Computed values

With r2SCAN+U, we obtain for NaTl2MoF6 (space group Fm-3m) a volume of 16.0 Å³ per atom. Experimentally, NaTl2MoF6 (Fm-3m) has a volume of 16.17 Å³/atom (diffraction). With DFT-r2SCAN, we obtain for the W-Ni-Ir-Ga compound W₂NiIr₄Ga (space group P4/mmm) a volume of 14.1 Å³ per atom. Calculations on silver copper iron fluoride (AgCuFeF₆) (space group C2) with DFT-r2SCAN yield a volume of 13.7 Å³ per atom. With DFT-r2SCAN, we obtain for CoO(OH) (space group Fdd2) a volume of 6.8 Å³ per atom. Experimentally, CoO(OH) (P63/mmc) has a volume of 7.77 Å³/atom (diffraction). With DFT-r2SCAN, we obtain for lutetium yttrium actinium sulfide (LuYAc₂S₆) (space group P2₁/c) a volume of 26.0 Å³ per atom. Calculations on the Zr-Cd compound Zr₅Cd₃ (space group P6₃/mcm) with DFT-PBE yield a volume of 22.4 Å³ per atom. With DFT-r2SCAN, we obtain for the Mn-Ni-Zn-Al compound Mn₃NiZnAl (space group P3m1) a volume of 13.7 Å³ per atom. With vdW-DF-cx, we obtain for sodium lead niobium oxide (NaPb₂NbO₅) (space group P4mm) a volume of 15.8 Å³ per atom. With r2SCAN+U, we obtain for iron chromium oxide (Fe₄CrO₈) (space group Cm) a volume of 11.3 Å³ per atom. Calculations on potassium lanthanum ruthenium chloride (KLa₂Ru₂Cl₂) (space group Amm2) with r2SCAN+rVV10 yield a volume of 27.0 Å³ per atom. Calculations on PtTl3I (space group Pm-3m) with r2SCAN+rVV10 yield a volume of 30.6 Å³ per atom. With r2SCAN+rVV10, we obtain for rubidium lithium bromide (RbLi₂Br₃) (space group Cc) a volume of 29.0 Å³ per atom. Calculations on inverse spinel CuFe₂O₄ (space group Imma) with r2SCAN+rVV10 yield a volume of 10.6 Å³ per atom. With r2SCANh, we obtain for Ca₂TiSiO₆ (space group Fm3̄m) a volume of 10.1 Å³ per atom. When Ca2TiSiO6 (Fm-3m) is measured, the volume is 10.17 Å³/atom (diffraction). With DFT-r2SCAN, we obtain for cesium cobalt hydride (Cs₂CoH₅) (space group Fmm2) a volume of 21.6 Å³ per atom. Calculations on neodymium platinum germanide (NdPtGe) (space group Pnma) with DFT-PBE yield a volume of 21.1 Å³ per atom. Calculations on the Ta-Nb-Os compound TaNbOs (space group Cmmm) with DFT-r2SCAN yield a volume of 16.5 Å³ per atom. With DFT-PBE, we obtain for Sr₂SeCl₂ (space group P3̄m1) a volume of 32.2 Å³ per atom. Calculations on WBrCl₂ (space group C2/c) with r2SCAN+U+rVV10 yield a volume of 23.8 Å³ per atom. With DFT-PBE, we obtain for CsInS2 (space group I-4) a volume of 33.0 Å³ per atom. Calculations on Na2MnH2O (space group Cc) with DFT-HSE06 yield a volume of 12.6 Å³ per atom. Calculations on the Nd-Tl compound NdTl (space group I4₁/amd) with DFT-PBE yield a volume of 30.0 Å³ per atom. In the lab, NdTl (Pm-3m) shows a volume of 28.49 Å³/atom (diffraction). With r2SCAN+U, we obtain for Mn₇SiO₁₆ (space group P2/c) a volume of 8.9 Å³ per atom. With DFT-r2SCAN, we obtain for tungsten iridium boride (W₂Ir₃B₅) (space group Immm) (non-spin-polarized) a volume of 10.4 Å³ per atom. With DFT-PBE, we obtain for hafnium chromium germanide (HfCrGe) (space group P6̄2m) a volume of 16.3 Å³ per atom. Calculations on barium lutetium oxide (BaLu₂O₄) (space group Cmcm) with DFT-r2SCAN yield a volume of 15.0 Å³ per atom. Calculations on sodium strontium mercury phosphide (Na₂SrHgP₂) (space group Pmc2₁) with r2SCAN+rVV10 yield a volume of 23.0 Å³ per atom. Calculations on GeTe (space group R3̄m) with HSEsol yield a volume of 28.7 Å³ per atom. Measurements on GeTe (Fm-3m) find a volume of 27.16 Å³/atom (diffraction). Calculations on titanium chloride (TiCl₃) (space group C2/m) with DFT-PBE yield a volume of 27.6 Å³ per atom. When it is measured, the volume is 23.39 Å³/atom (diffraction). Calculations on rhodium niobium oxide (RhNbO₄) (space group P2₁) with DFT-r2SCAN yield a volume of 11.2 Å³ per atom. With DFT-r2SCAN, we obtain for the W-Ni-Os compound WNiOs (space group Ama2) a volume of 13.5 Å³ per atom. With r2SCAN+U, we obtain for rubidium silver iron fluoride (RbAgFeF₆) (space group Pmmm) a volume of 16.1 Å³ per atom.